First-principles data

orthorhombic YFeCu (#74) by PBE => volume 16.5 Å³ per atom
1T-HfS2 (P-3m1), +1.6% biaxial strain in the (0001) plane, other dimensions held by PET-OMat-S+D3(BJ) (machine-learned potential) => energy relative to the unstrained cell 5.789 meV/atom, mean in-plane stress, positive in tension 2.657 GPa
cubic ordered Ga0.25In0.75N (#215) by PBE => density 6.549 g/cm³, mean distance to the nearest neighbour 2.067 Å, lattice constant a 4.922 Å, mean distance from the In site to its 4 nearest neighbours 2.178 Å
trigonal C5Si7 (#156) by optB88-vdW (remark: doubtful: it includes the strain energy of another functional's geometry) => formation energy 0.49 eV per atom
tetragonal zirconium(IV) silicate (#141) by PBEsol => static dielectric constant 12.6; vs measured: static permittivity = 12 (zircon, 293 K)
rhombohedral Bi (R-3m) by r²SCAN => volume 36.6 Å³ per atom; vs measured: volume = 35.39 Å³/atom (diffraction)
Ru3Co (Pmm2) by PBEsol => volume 12.6 Å³ per atom
orthorhombic ZrNbNi2Si4 (#47) by PBEsol => density 6.182 g/cm³, mean distance to the nearest neighbour 2.582 Å, lattice constant a 3.624 Å, lattice constant b 3.678 Å, lattice constant c 8.341 Å, mean distance from the Ni site to its first shell of neighbours 2.705 Å
trigonal GeSi5C5Sn (#143) by PBE => hole mass (harmonic mean over directions) 0.567 m_e
cubic lead hafnium oxide, at 4 GPa by PBE => electron effective mass 0.27 electron masses
Ge2ZrHfO6 (Pmm2) by r²SCAN (remark: doubtful: it includes the strain energy of another functional's geometry) => formation energy -2.40 eV per atom
tetragonal ordered Sn0.125Si0.875 (#121) by r²SCAN+rVV10 => calculated band gap 0.60 eV
orthorhombic Al2GaP3 (#44) by PBEsol (remark: doubtful) => electron effective mass 0.33 electron masses
trigonal TaReS3Te (#156) by PBE+D3(BJ) => density 8.279 g/cm³, mean distance to the nearest neighbour 2.481 Å, lattice constant a 3.353 Å, lattice constant c 12.17 Å, mean distance from the Re site to its 6 nearest neighbours 2.407 Å
monoclinic Nb3AsP2 (#5) by PBEsol => volume 16.1 Å³ per atom
rhombohedral SrSnHfZrO6 (#160), -1.5% isotropic strain within the (0001) plane by PBE (remark: doubtful) => electron effective mass 0.86 electron masses
Pb2CdSeTe2 (P-3m1) by PBE => calculated smallest direct gap 0.708 eV
orthorhombic vanadium(IV) oxide (#62) by PBE+D2 (remark: doubtful: it includes the strain energy of another functional's geometry) => energy relative to the I4/m structure -9.76 meV/atom
trigonal MgSn2SSe2 (#164) by LDA => calculated band gap 0.00 eV
monoclinic Y3In3AlGaN8 (#8), uniaxially strained by +2.4% along [001] by PET-OMAD-S (machine-learned potential) => volume 12.4 Å³ per atom
PTeAsSe2, two-dimensional structure, +6% in-plane uniaxial strain perpendicular to the shortest lattice vector, other dimensions fixed by PBE (remark: doubtful) => work function 4.67 eV
tetragonal B2SbAs (#115), constrained to the B2SbP lattice by PBEsol => elastic constant C33 287.3 GPa, elastic constant C44 134.2 GPa, Poisson's ratio (Hill average) 0.226, longitudinal speed of sound in a polycrystal 7.112 km/s, transverse speed of sound in a polycrystal 4.230 km/s, elastic Debye temperature 572.0 K
cubic Y4PSe3 (#221), constrained to the Y4PTe3 lattice by LDA (remark: doubtful) => density of states within about 0.2 eV of the Fermi level 0.534 states/eV per atom
orthorhombic ordered W0.5Mo0.5O3 (#25) by HSE06 => calculated smallest direct gap 1.768 eV
Heusler FeCo2Ge, at 7.5 GPa by PBE => mean Fermi velocity 2.684 10⁵ m/s, largest spin moment on one atom 2.790 μB
orthorhombic Ru3Cu2NiAl6 (#65), uniaxially strained by -2.4% along [010] by PET-MAD-S 1.6 (machine-learned potential) => energy relative to the unstrained cell 6.990 meV/atom, uniaxial stress, positive in tension -7.363 GPa
orthorhombic Tl2CoVF7 (#74) by PBE+U => largest spin moment on one atom 2.810 μB
Pt2Zn3 (P63/mmc) by PBEsol => density 11.57 g/cm³, mean distance to the nearest neighbour 2.537 Å, lattice constant a 3.950 Å, lattice constant c 12.45 Å, mean distance from the Zn site to its first shell of neighbours 2.771 Å
tetragonal ordered Ga0.5In0.5N (#123), at 3 GPa by MS2 (remark: doubtful) => density of states within about 0.2 eV of the Fermi level 0.077 states/eV per atom
tetragonal Cs2Rb3Fe3O6 (#122) by PBE+U => formation energy -1.56 eV per atom
alpha-Zr (P63/mmc), -3.6% biaxial strain in the (0001) plane, other dimensions held by LDA => density of states within about 0.2 eV of the Fermi level 1.046 states/eV per atom, mean Fermi velocity 3.730 10⁵ m/s, energy relative to the unstrained cell 38.46 meV/atom, mean in-plane stress, positive in tension -8.530 GPa
orthorhombic AlBN2 (#35) by rev-vdW-DF2 => volume 11.7 Å³ per atom